| compound | space group | theory | computed band gap [eV] | measured |
|---|---|---|---|---|
| KMgBO₃ | P2₁3 | DFT-HSE06 | 6.23 | - |
| YPS4 | I41/acd | DFT-HSE06 | 3.19 | - |
| xenotime YPO₄ | I4₁/amd | G0W0 with spin-orbit coupling | 9.25 | optical gap = 8.55 eV (powder, 7 K, exciton peak in VUV luminescence excitation spectrum) |
| CaAl₂S₄ | Fddd | DFT-HSE06 | 4.58 | optical gap = 4.83 eV (at 13 K, by optical absorption, on a single crystal) |
| RbBiSe₂ | R3̄m | r2SCAN+rVV10 | 1.42 | - |
| C₄P₂F₁₂ | P1̄ | DFT-HSE06 | 5.14 | - |
| L10 PtCd | - | r2SCAN+rVV10 | 0.00 | - |
| Cr₈O₂₁ | P1̄ | DFT-HSE06 | 2.50 | - |